- Pb3NP (space group Pm-3m): PBEsol E_form 0.6 eV atom⁻¹
- monoclinic zirconia: PBE volume per atom 12 Å^3/atom; vs measured: volume 11.70 Å³/atom (diffraction)
- zirconium cobalt carbide (Zr₄Co₁₃C₄) (space group No. 65): PBE maximum spin magnetic moment on a single atom 0.830 μB
- Au-Ag-Pd-In compound AuAgPd₂In₂ (space group No. 187): PBEsol (remark: doubtful) mean density of states in a window of roughly ±0.2 eV centred on EF 0.372 states/eV per atom
- Cu₃BiPAs₂ (space group No. 187): PBE+D3 mean density of states in a window of roughly ±0.2 eV centred on EF 0.720 states/eV per atom
- SnSi₅Ge₆ (space group No. 115): PBE a-axis lattice constant 4.025 Å, c 17.10 Å, volumetric mass density 4.165 g/cc, mean nearest-neighbour (NN) spacing 2.451 Å
- Ta₆CN₂ (space group No. 149): PET-OMAD-S (machine-learned potential) bulk modulus 264 GPa
- tungsten vanadium sulfide (WVS₄) (space group No. 164), (0001) in-plane biaxial strain of +2%: LDA mean density of states in a window of roughly ±0.4 eV centred on EF 0.399 states/eV per atom, maximum spin magnetic moment on a single atom 0.020 μB
- ordered InTe₀.₅S₀.₅ (space group No. 69), (001) in-plane biaxial strain of +0.5%: MACE-MPA-0 (machine-learned potential) E_strained − E_unstrained 0.248 meV/atom, mean in-plane normal stress in the tension-positive convention 0.254 GPa
- ordered Cd₀.₅Zn₀.₅S₀.₅Se₀.₅ (space group No. 156), (0001) in-plane biaxial strain of -0.75%: PBEsol calculated lowest direct band-gap energy E_dir 0.686 eV; vs measured: Cd0.5Zn0.5S0.5Se0.5 (wurtzite, P63mc): band gap 2.45 eV (film, 300 K, optical transmission)
- cubic potassium tin iodide: r2SCAN volumetric mass density 3.778 g/cc, mean nearest-neighbour (NN) spacing 3.349 Å, a-axis lattice constant 6.186 Å, mean distance between the tin site and the 6 closest atoms 3.093 Å
- niobium hafnium silicide (NbHf₇Si₈) (space group No. 47): PET-OMAD-S (machine-learned potential) volume per atom 17 Å^3/atom
- ordered Zr₀.₅Ti₄.₅Ge₃ (space group No. 38): r2SCAN mean density of states in a window of roughly ±0.4 eV centred on EF 0.660 states/eV per atom
- Ti₂CO₆ (space group No. 21): PBE+U (remark: doubtful) harmonic mean of the directional hole effective masses 2.165 m_0
- scandium tantalate (space group No. 115), with the lattice vectors of AlTaO₄: GW (G0W0@PBE) calculated lowest direct band-gap energy E_dir 4.450 eV
- indium gallium aluminum nitride (In₂Ga₃AlN₆) (space group No. 8), (100) in-plane biaxial strain of -1.2%: PBE harmonic mean of the directional hole effective masses 0.355 m_0, E_strained − E_unstrained 3.228 meV/atom, mean in-plane normal stress in the tension-positive convention -3.327 GPa
- TiVGe2 (space group Pmmm), at 6 GPa: PBEsol volume per atom 14 Å^3/atom
- tetragonal BaTiO3 (space group P4mm), -0.5% uniaxial strain along [100]: r2SCAN (remark: doubtful) harmonic mean of the directional hole effective masses 1.232 m_0
- ordered W₀.₇₅Mo₀.₂₅S₁.₇₅Se₀.₂₅ (space group No. 156), (0001) in-plane biaxial strain of +1%: HSE06@PBE calculated E_gap 0.9 eV
- gallium aluminum arsenide (GaAl₅As₆) (space group No. 156): PBE volume per atom 24 Å^3/atom
- ordered Zr₀.₂₅Ti₀.₇₅O₂ (space group No. 115), 12 GPa: MACE-MPA-0 (machine-learned potential) volume per atom 12 Å^3/atom
- Fe3C2Ge (space group P63/mmc), on the lattice of Ti3C2Ge: PBEsol mean nearest-neighbour (NN) spacing 2.131 Å, mean first-shell distance ⟨R⟩ for the Fe site 2.028 Å
- W2MoTi3Si3 (space group I4mm): PET-MAD-S 1.6 (machine-learned potential) polycrystalline shear modulus in the Voigt-Reuss-Hill approximation 69.16 GPa, Young's modulus (Voigt–Reuss–Hill average) 181.3 GPa, stiffness matrix element C11 258.0 GPa, stiffness matrix element C12 117.7 GPa, stiffness matrix element C13 111.7 GPa, stiffness matrix element C33 239.4 GPa
- ordered Ba₀.₅Sr₀.₅TiO₃ (space group No. 6), 6 GPa: vdW-DF-C09 (remark: doubtful) harmonic mean of the directional hole effective masses 1.092 m_0